Within GGA-PBE, Mg3ZnO4 in No. 139 (+1.2% biaxial strain in the (001) plane) is found to have an atomic volume of 9.9 Å^3/atom.
Within GGA-PBEsol, CdTe in Cmc21 is found to have an atomic volume of 34.2 Å^3/atom. Measurements on CdTe (F-43m) find a volume of 34.01 Å³/atom (diffraction).
Within PET-MAD-S 1.6 (machine-learned potential), α-MoB2 in No. 191 (at 12 GPa) is found to have an atomic volume of 8.3 Å^3/atom. Experiment gives MoB2 (P6/mmm) at ambient pressure a volume of 8.27 Å³/atom (diffraction).
double perovskite Ba2LaIrO6 in No. 148 was studied in SCAN, where its atomic volume equals 15.7 Å^3/atom.
Within GGA-PBEsol, AuBr in Cmcm is found to have an atomic volume of 21.9 Å^3/atom. In the lab, AuBr (I41/amd) shows a volume of 27.85 Å³/atom (diffraction).
Within MACE-MPA-0 (machine-learned potential), AlBPSb in No. 156 is found to have an atomic volume of 20.2 Å^3/atom.
Within PET-OMAD-S (machine-learned potential), layered LiCoO2 is found to have an atomic volume of 7.9 Å^3/atom. In experiments on it, the volume is 8.04 Å³/atom (298 K, diffraction).
Within GGA-PBE, LaNi2B2C in No. 139 is found to have an atomic volume of 11.8 Å^3/atom.
ZnTe in F-43m (+0.5% biaxial strain in the (001) plane) was studied in PET-OMAD-S (machine-learned potential), where its atomic volume equals 28.1 Å^3/atom. In the lab, unstrained ZnTe (F-43m) shows a volume of 28.22 Å³/atom (diffraction).
RbN2 in No. 139 was studied in MACE-MPA-0 (machine-learned potential), where its atomic volume equals 23.7 Å^3/atom.
hexagonal Y2O2S in No. 164 was studied in GGA-PBEsol, where its atomic volume equals 16.0 Å^3/atom.
GaAlAs2 in No. 156 was studied in GFN1-xTB (tight binding), where its atomic volume equals 22.8 Å^3/atom.
B1 LaP was studied in LDA, where its atomic volume equals 26.2 Å^3/atom. In experiments on it, the volume is 27.34 Å³/atom (diffraction).
Within GGA-PBEsol, NiAgCu2 in No. 123 is found to have an atomic volume of 12.4 Å^3/atom.
Ca3SiN in Pm-3m was studied in vdW-DF-C09, where its atomic volume equals 21.5 Å^3/atom.
Within PET-OMAD-S (machine-learned potential), PbGeO4 in No. 109 is found to have an atomic volume of 11.8 Å^3/atom.
Within GGA-PBE, wurtzite InN (+3% biaxial strain in the (0001) plane) is found to have an atomic volume of 16.9 Å^3/atom. When unstrained InN (P63mc) is measured, the volume is 15.39 Å³/atom (diffraction).
Within GGA-PBEsol, WMoIrPt in Pmm2 is found to have an atomic volume of 14.8 Å^3/atom.
Li4BrCl3 in No. 221 was studied in LDA, where its atomic volume equals 16.3 Å^3/atom.
Within GGA-PBEsol, Au5Sn in No. 155 (+1.6% uniaxial strain along [0001]) is found to have an atomic volume of 18.0 Å^3/atom. Measurements on unstrained Au5Sn (R32) find a volume of 17.88 Å³/atom (diffraction).
Within LDA, HfIr3 in No. 221 is found to have an atomic volume of 14.9 Å^3/atom. When it is measured, the volume is 15.13 Å³/atom (diffraction).
Within GGA-PBE, cubic HgF2 (at 3 GPa) is found to have an atomic volume of 14.4 Å^3/atom. In the lab, HgF2 (Fm-3m) at ambient pressure shows a volume of 14.17 Å³/atom (diffraction).
β-Li3N in P63/mmc (+1.5% uniaxial strain along [1-100]) was studied in GGA-PBEsol, where its atomic volume equals 8.5 Å^3/atom. Experimentally, unstrained Li3N (P6/mmm) has a volume of 11.36 Å³/atom (diffraction).
Within WC, rock-salt PbSe is found to have an atomic volume of 28.3 Å^3/atom. Measurements on it find a volume of 28.67 Å³/atom (298 K, diffraction).
Within PET-OMat-S (machine-learned potential), wurtzite BP (+2% uniaxial strain along [0001]) is found to have an atomic volume of 12.0 Å^3/atom. Experimentally, unstrained BP (F-43m) has a volume of 11.68 Å³/atom (diffraction).
epsilon-Ti2N in P42/mnm (+1.6% uniaxial strain along [110]) was studied in CHGNet 0.3.0 (machine-learned potential), where its atomic volume equals 12.4 Å^3/atom. Measurements on unstrained Ti2N (P42/mnm) find a volume of 12.37 Å³/atom (diffraction).
SiC in No. 194 was studied in GFN1-xTB (tight binding), where its atomic volume equals 9.6 Å^3/atom. In experiments on SiC (R3m), the volume is 10.34 Å³/atom (diffraction).
Ge2SiC in P-4m2 (+3% biaxial strain in the (001) plane) was studied in GGA-PBEsol, where its atomic volume equals 16.9 Å^3/atom.
Within GGA-PBE, CsCl-type RhIn in No. 221 is found to have an atomic volume of 16.9 Å^3/atom. Measurements on it find a volume of 16.32 Å³/atom (diffraction).
RhCuAl2 in No. 123 was studied in GGA-PBEsol, where its atomic volume equals 13.0 Å^3/atom.
Within r²SCAN, Ti3AlC in Pm-3m is found to have an atomic volume of 14.5 Å^3/atom.
Within GGA-PBE, rock-salt HfC in No. 225 (+3% uniaxial strain along [001]) is found to have an atomic volume of 12.8 Å^3/atom.